DFT results

PBE+D3(BJ) run on CdHgSeTe (P3m1), -1.5% [0001] uniaxial strain finished: volume = 32.1 Å³/atom
DFT (PBE) run on GeSSe, sheet, -3% biaxial strain in its plane (remark: doubtful: the k-mesh, or the interpolation on it, may be too coarse; without LO-TO splitting) finished: highest-frequency Γ mode without LO–TO splitting = 368 1/cm
rev-vdW-DF2 run on Al2B4N5Sb (Cm) (remark: doubtful: the cells may differ in a second way, such as a distortion that only some of them made, so their differences needn't come from the stated change) finished: volume = 9.9 Å³/atom
DFT (LDA) run on SnSi5C6 (P31m) finished: hole effective mass (harmonic mean over directions) = 0.664 m_e
DFT (r2SCAN) run on Si3Ge5 (Cm), +0.5% biaxial strain in the (001) plane finished: longest Si bond length in the first coordination shell = 2.430 Å, lattice strain Δd/d0 of the (001) planes = -0.281 %
DFT (PBEsol) run on ScInO3 (P63/mmc) finished: heat of formation = -2.51 eV atom⁻¹
DFT (PBEsol) run on BaScIr6Si4 (P6/mmm), at 6 GPa (remark: doubtful) finished: N(E) within ~0.4 eV of EF = 0.330 states/eV per atom
SevenNet-0 (machine-learned potential) run on NbMoN2 (P-6m2), (0001) in-plane biaxial strain of +1% finished: volume = 10.9 Å³/atom
DFT (LDA) run on PbHgS2 (R3m) (remark: doubtful) finished: me* = 0.12 m_e
DFT (LDA) run on MnPt2CoB2 (Cm) (remark: doubtful: it includes the strain energy of another functional's geometry) finished: heat of formation = -0.10 eV atom⁻¹
PET-OMat-S (machine-learned potential) run on Al4GaP7N12 (P3m1) (remark: without LO-TO splitting) finished: highest-frequency Γ mode without LO–TO splitting = 1008 1/cm
WC run on HfNbC2 (P4/mmm), (100) in-plane biaxial strain of +1.6% finished: N(E) within ~0.2 eV of EF = 0.315 states/eV per atom, average electron speed at the Fermi level = 6.806 10⁵ m/s
DFT (PBEsol) run on La3TiSc2O9 (Cmmm), using the La3TiAl2O9 cell parameters finished: N(E) within ~0.4 eV of EF = 0.304 states/eV per atom
DFT (r2SCAN) run on hexagonal YAlO3 (P63/mmc) finished: hole effective mass (harmonic mean over directions) = 1.223 m_e
DFT (PBE) run on MoSeTe, two-dimensional structure, εyy = +1.5%, other strain components zero, y in-plane and ⊥ shortest lattice vector finished: mean nearest-neighbour (NN) spacing = 2.616 Å, vertical height h between the lowest and highest atoms = 3.464 Å, smallest first-neighbour distance of molybdenum = 2.562 Å, longest Mo bond length in the first coordination shell = 2.734 Å
PET-MAD-S 1.6 (machine-learned potential) run on CuAlNBr (I212121), (001) in-plane biaxial strain of +0.8% finished: volume = 16.5 Å³/atom
mBJ run on scheelite SrWO4 (I41/a) (remark: doubtful) finished: hole effective mass (harmonic mean over directions) = 3.040 m_e
hybrid DFT (HSE06) run on defect chalcopyrite CdGa2Te4 (I-4), (001) in-plane biaxial strain of +3.6% finished: calculated Eg = 1.92 eV
BLYP run on In3Ga2P3As2 (R3m), at 2 GPa finished: calculated Eg = 0.15 eV
DFT (PBEsol) run on Te-I finished: lowest ω_opt(Γ) (< 0 if imaginary) = 80.23 1/cm
PBE+D3(BJ) run on WMo2S6 (P3m1), +1% [11-20] uniaxial strain finished: unit-cell parameter a = 3.156 Å, unit-cell edge length c = 17.97 Å, density = 6.047 g/cc, mean nearest-neighbour (NN) spacing = 2.399 Å, smallest first-neighbour distance of tungsten = 2.404 Å, longest W bond length in the first coordination shell = 2.412 Å
PET-OMat-S+D3(BJ) (machine-learned potential) run on HfSSe (C2/m), +2.4% shear strain between [010] and [100] finished: strain energy Es = 0.782 meV/atom, shear stress τ = 0.442 GPa
PBEsol+D3 run on InN (F-43m) finished: polycrystalline shear wave velocity = 2.689 km s⁻¹, θD^el = 362.7 K; vs lab value: InN (P63mc): Debye temperature = 674 K (300 K)
WC run on InAgSe (P4/mmm), at a pressure of 15 GPa finished: volume = 22.1 Å³/atom
DFT (PBE) run on Tm2Ni2Sn (P4/mbm) finished: volume = 19.2 Å³/atom
B3LYP+D3(BJ) run on ScGaO3 (R32), (0001) in-plane biaxial strain of -2.4% finished: calculated minimum direct band gap = 6.170 eV
DFT (PBEsol) run on NiO2, sheet, -1.5% biaxial strain in its plane finished: mean nearest-neighbour (NN) spacing = 1.850 Å, vertical height h between the lowest and highest atoms = 1.911 Å, smallest first-neighbour distance of nickel = 1.850 Å, longest Ni bond length in the first coordination shell = 1.850 Å
PET-MAD-S 1.6 (machine-learned potential) run on IrWO5 (Amm2), +1% [010] uniaxial strain finished: strain energy Es = 1.372 meV/atom, axial stress under uniaxial loading (tensile positive) = 3.368 GPa
DFT (LDA) run on ordered W0.5Mo0.5Te2 (Pmmn), +1.5% uniaxial deformation along [001], cell otherwise fixed (remark: doubtful) finished: me* = 0.67 m_e
CHGNet 0.3.0 (machine-learned potential) run on GaAs (P63mc), using the InAs cell parameters (remark: without LO-TO splitting) finished: highest-frequency Γ mode without LO–TO splitting = 154 1/cm; vs lab value: unstrained GaAs (F-43m): highest zone-centre phonon = 268.2 cm⁻¹ (far-infrared ellipsometry)
DFT (PBEsol) run on BiVSe4 (P21/m), started as P21 (remark: doubtful) finished: hole effective mass (harmonic mean over directions) = 0.643 m_e
DFT (PBE) run on CuNi (P-6m2), at 7.5 GPa (remark: doubtful) finished: magnetic moment per atom = 0.05 Bohr magnetons per atom